{"compound": "GaAl3N3Sb", "space_group": "P3m1", "method": "rVV10", "atomic volume [Å^3/atom]": 15.0}
{"compound": "3C-SiC", "space_group": "F-43m", "system": "+0.5% biaxial strain in the (110) plane", "method": "GFN1-xTB (tight binding)", "atomic volume [Å^3/atom]": 11.4, "observed": "unstrained SiC (F-43m): volume 10.35 Å³/atom (diffraction)"}